{"compound": "Ga7P2As4Sb", "space_group": "R3m", "system": "at 4 GPa", "method": "DFT (PBEsol)", "calculated E_gap [eV]": 0.0}
{"compound": "TaRu2Al5", "space_group": "I4/mmm", "system": "at 6 GPa", "method": "DFT (PBEsol)", "calculated E_gap [eV]": 0.0}
{"compound": "YbCuGe", "space_group": "P63/mmc", "method": "r2SCAN-L", "remark": "4f levels left out", "calculated E_gap [eV]": 0.0, "experiment": "YbCuGe (hexagonal): band gap 0 eV (a metal, no gap)"}
{"compound": "Li2YScTe4", "space_group": "P2/m", "method": "r2SCAN meta-GGA", "calculated E_gap [eV]": 1.1}
{"compound": "C5H13Cl3N2Zn", "space_group": "P21", "system": "at 6 GPa", "method": "DD-PBE0", "calculated E_gap [eV]": 8.6}
{"compound": "W2Ru4IrPt", "space_group": "C2", "system": "Amm2 order", "method": "r2SCAN+D3(BJ)-ATM+SOC", "calculated E_gap [eV]": 0.0}
{"compound": "RhPt8", "space_group": "I4/mmm", "method": "r2SCAN+SOC", "calculated E_gap [eV]": 0.0}
{"compound": "Fe2Co2Pd3", "space_group": "R3m", "system": "+2.4% biaxial strain in the (0001) plane, other dimensions held", "method": "HSE06 hybrid DFT", "calculated E_gap [eV]": 0.0}
{"compound": "Fe3MnPtNi7", "space_group": "Pmmm", "method": "HSE12s", "remark": "doubtful: the cell isn't fully relaxed", "calculated E_gap [eV]": 0.0}
{"compound": "Fe2AlB2 MAB phase", "system": "+2.4% biaxial strain in the (001) plane, other dimensions held", "method": "r2SCAN meta-GGA", "calculated E_gap [eV]": 0.0, "experiment": "unstrained Fe2AlB2 (Cmmm): band gap 0 eV (metallic, no gap)"}
{"compound": "FeV2S6", "space_group": "C2/m", "system": "+1% uniaxial strain along [010]", "method": "optPBE-vdW", "calculated E_gap [eV]": 0.0}
{"compound": "ordered CdSe0.5S0.5", "space_group": "Pmc21", "method": "evGW0@r2SCAN", "calculated E_gap [eV]": 1.9}